{"compound": "beta-Li2TiO3", "space_group": "#15", "system": "+1% isotropic strain within the (100) plane", "method": "DFT (PBE)", "computed VBM–CBM gap [eV]": 3.10}
{"compound": "InAlO3", "space_group": "R32", "system": "-1.5% biaxial strain in the (11-20) plane", "method": "DFT (PBE)", "remark": "doubtful", "directionally averaged hole effective mass (harmonic mean) [m₀]": 1.299}
{"compound": "InGaAl2P4", "space_group": "Pm", "method": "DFT (PBEsol)", "directionally averaged hole effective mass (harmonic mean) [m₀]": 0.359}
{"compound": "strontium zirconium ruthenium oxide (Sr2ZrRuO6)", "space_group": "#123", "method": "MACE-MPA-0 (machine-learned potential)", "remark": "not the ground state", "arithmetic mean of the Voigt and Reuss shear moduli [GPa]": 74.10, "Hill-averaged Young's modulus [GPa]": 191.9, "elastic constant C11 [GPa]": 279.3, "elastic constant C12 [GPa]": 92.00, "elastic constant C13 [GPa]": 90.90, "elastic constant C33 [GPa]": 299.4}
{"compound": "Au-Ga-Bi compound Au3Ga3Bi2", "space_group": "#25", "method": "PET-OMAD-S (machine-learned potential)", "remark": "without LO-TO splitting", "ω_max(Γ) [cm⁻¹]": 213}
{"compound": "thortveitite-type In2Ge2O7", "space_group": "#12", "system": "10 GPa", "method": "mBJ", "computed minimum direct band gap [eV]": 4.567, "measured": "In2Ge2O7 (C2/m) at ambient pressure: band gap 4.43 eV"}
{"compound": "barium calcium fluoride (BaCaF4)", "space_group": "#123", "system": "+1% isotropic strain within the (001) plane", "method": "DFT-LDA", "remark": "doubtful", "directionally averaged hole effective mass (harmonic mean) [m₀]": 2.342}
{"compound": "Cs2AgBiCl6 double perovskite", "space_group": "Fm-3m", "method": "DFT (PBEsol)", "theoretical density [g/cc]": 4.338, "average nearest-neighbor distance [Å]": 2.875, "lattice parameter a [Å]": 10.68, "average Bi-site bond length (6 nearest neighbors) [Å]": 2.696, "measured": "a = 10.777 Å (double perovskite)"}
{"compound": "Ge1 Hf1 O8 Zr2", "space_group": "#38", "system": "6 GPa", "method": "PET-OMat-S+D3(BJ) (machine-learned potential)", "cell volume per atom [Å^3/atom]": 10.7}
{"compound": "B2 AuMg", "method": "DFT (PBE)", "cell volume per atom [Å^3/atom]": 18.2, "measured": "volume 17.31 Å³/atom (diffraction)"}
{"compound": "Ni-Al compound NiAl", "space_group": "#198", "method": "PET-OMAD-S (machine-learned potential)", "cell volume per atom [Å^3/atom]": 12.0, "measured": "NiAl (Pm-3m): volume 11.96 Å³/atom (diffraction)"}
{"compound": "Ge1 S6 Ta1 V1", "system": "isolated sheet, uniaxial strain ε_yy = +3%, y in-plane and ⊥ shortest lattice vector", "method": "SCAN", "ionisation energy [eV]": 5.68}
{"compound": "Se1 Te1 Zn2", "space_group": "#156", "method": "GW (G0W0@LDA)", "computed minimum direct band gap [eV]": 1.303, "measured": "ZnSe0.5Te0.5 (alloy, F-43m): band gap 2.12 eV"}
{"compound": "CrSi2", "space_group": "Fm-3m", "method": "AM05", "remark": "doubtful: it includes the strain energy of another functional's geometry", "ΔH_f [eV atom⁻¹]": 0.15, "measured": "CrSi2 (P6222): formation enthalpy -80 kJ/mol, or -0.276 eV/atom (298 K)"}
{"compound": "cadmium zinc sulfide (CdZnS2)", "space_group": "#115", "system": "ε_[100] = -4.5%, uniaxial", "method": "Stillinger-Weber (force field)", "remark": "without LO-TO splitting", "ω_max(Γ) [cm⁻¹]": 458}
{"compound": "magnesium zirconium tin oxide (Mg4ZrSnO8)", "space_group": "#10", "method": "HSE06 hybrid DFT", "computed VBM–CBM gap [eV]": 5.22}
{"compound": "titanium selenide (TiSe2)", "space_group": "#137", "system": "2 GPa", "method": "DFT-LDA", "remark": "doubtful", "DOS near E_F (about ±0.2 eV) [states/eV per atom]": 0.286}
{"compound": "magnesium zinc oxide (MgZn2O3)", "space_group": "#36", "system": "-2% isotropic strain within the (010) plane", "method": "DFT (PBE)", "remark": "doubtful", "directionally averaged hole effective mass (harmonic mean) [m₀]": 0.841}
{"compound": "barium calcium titanium oxide (BaCaTi2O6)", "space_group": "#123", "method": "r2SCAN meta-GGA", "remark": "doubtful: it includes the strain energy of another functional's geometry", "ΔH_f [eV atom⁻¹]": -3.40}
{"compound": "zirconium tungsten oxide (ZrWO5)", "space_group": "#107", "method": "DFT (PBEsol)", "ΔH_f [eV atom⁻¹]": -2.57}
{"compound": "hafnium titanium vanadium sulfide (HfTiV2S8)", "space_group": "#35", "method": "DFT (PBE)", "computed VBM–CBM gap [eV]": 0.00}
{"compound": "Be2MgZn2O5", "space_group": "Cm", "system": "+3% biaxial strain in the (001) plane", "method": "DFT (PBEsol)", "average electron effective mass [m₀]": 0.35}
{"compound": "lithium tantalum oxide (LiTaO3)", "space_group": "#63", "method": "SevenNet-l3i5+D3(BJ) (machine-learned potential)", "relative energy E_rel (reference: R3c structure) [meV atom⁻¹]": 201.8}
{"compound": "Hf2 N4 Si1", "space_group": "#122", "method": "PET-MAD-S 1.6 (machine-learned potential)", "ΔH_f [eV atom⁻¹]": -1.63}
{"compound": "molybdenum oxide (MoO3)", "system": "isolated sheet, ε_biax = +0.75% in plane", "method": "DFT (PBEsol)", "remark": "doubtful", "average electron effective mass [m₀]": 0.64}
{"compound": "scandium indium nitride (Sc3InN4)", "space_group": "#12", "system": "-1% isotropic strain within the (001) plane", "method": "DFT (PBEsol)", "E(ε) − E(0) [meV atom⁻¹]": 3.186, "mean in-plane normal stress in the tension-positive convention [GPa]": -4.436}
{"compound": "L10 NiFe", "system": "+1.5% isotropic strain within the (100) plane", "method": "DFT (PBEsol)", "lattice constant c [Å]": 3.586, "theoretical density [g/cc]": 8.649, "average nearest-neighbor distance [Å]": 2.449, "minimum distance from Ni to its nearest neighbors [Å]": 2.449, "distance from Ni to its farthest first-shell neighbor [Å]": 2.506, "perpendicular strain ε_⊥ along the (100) normal [%]": -0.756, "measured": "unstrained NiFe (tetrataenite, P4/mmm): a = 2.533, c = 3.582 Å (X-ray diffraction), density 8.275 g/cm³ (calculated from cell)"}
{"compound": "10H-ZnS", "space_group": "P63mc", "method": "DFT-LDA", "computed VBM–CBM gap [eV]": 2.38, "measured": "ZnS (phase not stated): band gap 3.66 eV (300 K)"}
{"compound": "lithium aluminum titanium oxide (LiAlTi2O6)", "space_group": "#25", "method": "r2SCAN meta-GGA", "remark": "doubtful", "average electron effective mass [m₀]": 2.10}
{"compound": "fct FePt", "system": "+1.5% isotropic strain within the (001) plane", "method": "DFT (PBEsol)", "remark": "without LO-TO splitting", "ω_max(Γ) [cm⁻¹]": 237}
{"compound": "Nb1 Se1 Te1", "system": "isolated sheet, ε_biax = +2% in plane", "method": "DFT (PBEsol)", "average nearest-neighbor distance [Å]": 2.652, "thickness excluding van der Waals radii [Å]": 3.821, "minimum distance from Nb to its nearest neighbors [Å]": 2.576, "distance from Nb to its farthest first-shell neighbor [Å]": 2.814}
{"compound": "Ti-Hf compound TiHf", "space_group": "#25", "method": "DFT (PBEsol)", "ΔH_f [eV atom⁻¹]": 0.01}